DFT results

formula, symmetry, method, remark, result, experiment
CdHgSTe, R3m, MACE-MPA-0 (machine-learned potential), -, modulus of rigidity (Hill average) 13.13 GPa; E_Hill 35.28 GPa; C11 61.09 GPa; C12 29.25 GPa; C13 24.20 GPa; C33 60.66 GPa, -
h-boron nitride, P63/mmc, LDA, -, modulus of rigidity (Hill average) 101.9 GPa; E_Hill 251.4 GPa; C11 944.1 GPa; C12 230.5 GPa; C13 -2.09 GPa, "Young's modulus 84 GPa (hexagonal, ceramic, hot-pressed, parallel direction), C11 811 GPa (hexagonal layered, inelastic x-ray scattering), C12 169 GPa (single crystal, 300 K); BN (zincblende, F-43m): shear modulus 410 GPa (ceramic, resonance ultrasound spectroscopy with micromechanics correction)"
BaNdV2O5, P4/mmm, PET-OMat-S (machine-learned potential), -, modulus of rigidity (Hill average) 63.05 GPa; E_Hill 162.8 GPa; C11 233.5 GPa; C12 143.1 GPa; C13 70.89 GPa; C33 171.5 GPa, -
Ti3WGe8, Amm2, SevenNet-0 (machine-learned potential), doubtful: it relaxed to a cell whose proportions differ from the given one's by over 8%, modulus of rigidity (Hill average) 22.35 GPa; E_Hill 63.17 GPa; Poisson's ratio (Hill) 0.413; longitudinal wave speed cL in a polycrystal 4.425 km s⁻¹; transverse acoustic velocity vT in polycrystalline form 1.702 km s⁻¹; θD from elastic constants 226.7 K, -